With HSE06@PBE, we obtain for monoclinic GeSi₂N₄ (space group Cc) (+1.6% [100] uniaxial strain) a calculated band gap of 4.71 eV.
With DFT-PBEsol, we obtain for α-Li₃N (+1% biaxial strain parallel to (0001)) (remark: doubtful) a ⟨ε_∞⟩ of 5.932 and an orientationally averaged refractive index in the long-wavelength limit of 2.436. When unstrained Li3N (P6/mmm) is measured, the refractive index is 2.12 (at 589 nm, only one index listed).
Calculations on cubic WAl₂ (space group Fm3̄m) with AM05 yield a calculated band gap of 0.00 eV.
Calculations on tetragonal BeZr₂Co₅C₂ (space group P4/mbm) with DFT-PBE yield a maximum spin magnetic moment on a single atom of 0.000 μ_B.
Calculations on NbMo3S8 (space group Pmm2) with PBE+D3(BJ) yield a ΔH_f of -1.05 eV per atom.
With PET-OMAD-S (machine-learned potential), we obtain for LuMg3 (space group Pm-3m) a volume per atom of 23.8 A^3/atom.
With EAM (force field), we obtain for tetragonal Ti₂CoCu (space group P4/mmm) (+1% biaxial strain parallel to (100)) a ΔE vs. the undeformed cell of 0.400 meV/atom and an average of the two in-plane principal stresses (tension taken as positive) of 0.481 GPa.
With optB86b-vdW, we obtain for a two-dimensional structure of CrOBr (in-plane ε_xx = ε_yy = +3%) a reciprocal of the direction-averaged inverse hole effective mass of 0.633 m_e and a maximum spin magnetic moment on a single atom of 2.852 μ_B.
With HSE06@PBE, we obtain for orthorhombic AlPSe₄ (space group I222) a calculated band gap of 1.90 eV.
With DFT-r2SCAN, we obtain for antifluorite Mg₂Pb (under 8 GPa pressure) a volume per atom of 23.0 A^3/atom. As measured, Mg2Pb (Fm-3m) at ambient pressure has a volume of 26.62 Å³/atom (diffraction).
With DFT-PBEsol, we obtain for rock-salt TiC a DOS within ~0.2 eV of E_F of 0.150 states/eV per atom, a ⟨v_F⟩ of 5.643 10⁵ m/s, a polycrystalline shear modulus in the Voigt-Reuss-Hill approximation of 188.0 GPa, a Hill-averaged Young's modulus of 456.8 GPa, an elastic tensor component C11 of 555.7 GPa and an elastic tensor component C12 of 122.2 GPa. When it is measured, the shear modulus is 186 GPa (single crystal, 298 K, carbon-deficient, C/Ti 0.91), the Young's modulus is 440 GPa, the C11 is 500 GPa (NaCl structure) and the C12 is 113 GPa.
With DFT-PBE, we obtain for cubic ScAuAl (space group F4̄3m) (remark: without LO-TO splitting) a highest phonon wavenumber at q = 0 (without LO–TO splitting) of 240 1/cm.
Calculations on zinc-blende Sn₀.₅Ge₀.₅ with DFT-PBEsol yield a volume per atom of 28.5 A^3/atom.
With DFT-PBE, we obtain for LiLuO2 (space group R-3m) a reciprocal of the direction-averaged inverse hole effective mass of 2.189 m_e.
Calculations on tetragonal K₂PdF₄ (space group P4/mmm) with DFT-PBEsol yield a ρ_calc of 3.420 g cm⁻³, a mean nearest-neighbour (NN) spacing of 2.189 Å, a lattice parameter a of 6.055 Å, a cell length c of 3.451 Å and a d_avg (F site to first-shell neighbours) of 1.962 Å.
With DFT-r2SCAN, we obtain for orthorhombic Ba₃ZrTi₂O₉ (space group Pmm2) (+2.4% biaxial strain parallel to (001)) a calculated band gap of 2.47 eV.
With MACE-MPA-0+D3(BJ) (machine-learned potential), we obtain for monoclinic MgCd₂ZnO₄ (space group Cm) a lowest optical phonon frequency at Γ (imaginary shown as negative) of 62.29 1/cm.
Calculations on hexagonal AuCuSn₂ (space group P6̄m2) ((0001) in-plane biaxial strain of +1.6%, no out-of-plane cell relaxation) with DFT-PBE yield a mean nearest-neighbour (NN) spacing of 2.706 Å, a shortest Cu–X distance (X in the first shell) of 2.482 Å and a maximum first-shell Cu–neighbour separation r_max of 2.816 Å.
With DFT-PBE, we obtain for Ni a magnetic moment per atom of 0.64 Bohr magnetons per atom. As measured, it has a saturation moment per atom of 0.616 μB (extrapolated to 0 K).
Calculations on orthorhombic TaTiGe₂ (space group Pmmn) (same cell size and shape as HfTiGe₂) with SCAN yield a DOS within ~0.4 eV of E_F of 0.467 states/eV per atom.
With DFT-r2SCAN, we obtain for stannite Cu2HgSnSe4 (space group I-42m) (+4.5% uniaxial strain along [001]) a calculated band gap of 0.00 eV. Experiment gives unstrained Cu2HgSnSe4 (tetragonal, I-42m) a band gap of 0.17 eV.
With DFT-r2SCAN, we obtain for spinel CdGa₂O₄ a static ε_r of 11.0.
Calculations on tetragonal Ca₂OS (space group P4̄m2) with DFT (LDA) yield a volume per atom of 16.8 A^3/atom.
Calculations on monoclinic RuCo₃NiSi₁₀ (space group Cm) (under 8 GPa pressure) with DFT-r2SCAN (remark: doubtful: the cells may differ in a second way, such as a distortion that only some of them made, so their differences needn't come from the stated change) yield a lattice parameter a of 12.27 Å, a b of 3.716 Å, a cell length c of 9.182 Å, a mean nearest-neighbour (NN) spacing of 2.258 Å, a shortest Si–X distance (X in the first shell) of 2.221 Å and a maximum first-shell Si–neighbour separation r_max of 3.307 Å.
Calculations on W2GeSi3 (space group Amm2) (+2% uniaxial strain along [100], other dimensions held) with DFT-PBEsol (remark: doubtful: the k-mesh, or the interpolation on it, may be too coarse) yield a DOS within ~0.2 eV of E_F of 0.127 states/eV per atom.
With DFT (LDA), we obtain for orthorhombic MgFeO₂ (space group Pmmm) ((001) in-plane biaxial strain of +1%, no out-of-plane cell relaxation) (remark: doubtful) a DOS within ~0.4 eV of E_F of 0.702 states/eV per atom.
With LAK, we obtain for calcite-type CoCO₃ a m_e* of 2.44 m_e.
Calculations on shcherbinaite (V₂O₅) with PBE0 yield a calculated band gap of 4.11 eV. Measurements on it find a band gap of 2.34 eV.
Calculations on trigonal Ga₂Al₂N₃As (space group P3m1) with WC yield a calculated band gap of 0.00 eV.
Calculations on trigonal Mg₂HgSTe₂ (space group P3m1) with DFT-PBEsol yield a ρ_calc of 4.942 g cm⁻³, a mean nearest-neighbour (NN) spacing of 2.656 Å, a lattice parameter a of 4.389 Å, a cell length c of 10.80 Å and a mean distance d_avg of the 4 nearest atoms from the Mg site of 2.694 Å.
With SevenNet-l3i5 (machine-learned potential), we obtain for rhombohedral InGaO₃ (space group R32) a ΔH_f of -1.65 eV per atom.
Calculations on NaZnCO3F (space group P-6m2) (at 6 GPa) with DFT-r2SCAN (remark: doubtful) yield a reciprocal of the direction-averaged inverse hole effective mass of 2.484 m_e.